CdCl2-type MgCl2 by r2SCAN+D3(BJ) => volume 22 Å³ per atom [measured: volume = 21.88 Å³/atom (diffraction)]
SnGe3O6 [R3, No. 146] by SCAN+rVV10 => volume 14 Å³ per atom